Simulation summary

Crystal  Symmetry  Case  Functional  Remark  Result  experiment
A15 Mo3Ir(1 1 0) slab  -  -  r²SCAN  -  work function 4.3 eV  -
Sr4UN4  C2/m  -  r2SCAN+rVV10  -  volume 23 Å³/atom  -
SnS2  Fd-3m  -  r2SCAN+rVV10  -  binding energy of a hydrogen-like donor 44.1 meV; orbital radius of a hydrogen-like donor 13.0 Å; static permittivity that screens a point charge 12.5  -
Pd13Ga2  P-1  -  r²SCAN  -  formation energy -0.3 eV/atom  -
K2GeAs2  Ibam  -  HSE06+D3  -  formation energy -0.5 eV/atom  -
Zn3P2S8  P-4n2  -  r²SCAN  -  volume 21 Å³/atom  volume = 21.31 Å³/atom (diffraction)
CuIn2AsTe2  I-4m2  (001) surface  the study of adsorption in HSE06+D4 (starting from r2SCAN+rVV10's structures)  -  adsorption energy of H by HSE06+D4 1.36 eV  -
Li3CrO4  Pmn2_1  -  r2SCAN+U  -  volume 10 Å³/atom  -
Zn8Se7S  F-43m  start: r²SCAN  GW (G0W0 from r2SCAN)  -  theoretical band gap 2.7 eV  -
Sr3GeO  Pnma  -  r²SCAN  -  magnetic moment 0.0 μB/atom  -
Nb3WSe8  P6_3/mmc  -  r2SCAN+rVV10  -  volume 22 Å³/atom  -
LaNbO3(TeO3)  P-1  (0 1 -1) face  r²SCAN  -  surface energy 0.7 J/m2  -
Mg2CoTa2O8  C2/c  -  r2SCAN+U  the magnetic order is undecided  magnetic moment 0.2 μB/atom  -
Cu2CdGeTe3Se  Cm  -  HSE06  -  theoretical least direct gap 0.73 eV; density 5.85 g/cm³; energy above competing phases 10 meV/atom  -
MoSeS  P-3m1  C on S's site  r2SCAN+rVV10, against HSE06's band edges  -  defect's acceptor level, above the valence-band top 0.87 eV; defect's deepest level, from the nearer band edge 0.42 eV; peak of the defect's emission 0.85 eV; defect's classical barrier to capture 6.62 eV  -
Mg4Cd11SnTe16  I-42m  (312) surface  r²SCAN  -  surface energy 0.4 J/m2  -
Dy3CoO6  Cmc2_1  -  HSE06, on the structure from r2SCAN, of the electrons alone, at long wavelengths  -  birefringence 0.116; refractive index 2.037  -
Na2Mn2S3  C2/c  -  r2SCAN+rVV10  -  formation energy -1.2 eV/atom  -
GeS2  P63mc  -  vdW-DF-cx  -  theoretical band gap 0.4 eV  GeS2 (phase not stated): band gap = 3.4 eV
In3AlP4  P-43m  interstitial F  r2SCAN, against HSE06's band edges  -  defect's donor level, below the conduction-band bottom 1.64 eV; defect's acceptor level, above the valence-band top 0.36 eV; defect's deepest level, from the nearer band edge 0.36 eV  -
Y3Mg2Ru  Cmmm  -  r²SCAN  -  density 4.63 g/cm³; energy above competing phases 11 meV/atom; cohesive energy 3.90 eV/atom; states at Fermi level 0.50 per eV per atom  -
Mg4TeSe2S  P-4m2  (100) surface, atoms: as cut  r2SCAN+rVV10  -  semilocal ionisation energy 4.83 eV; semilocal electron affinity 2.34 eV  -
BaAc5Se8  I-4  -  r2SCAN+rVV10  -  magnetic moment 0.0 μB/atom  -
Ca2PtN2  Immm  -  r²SCAN  -  volume 15 Å³/atom  -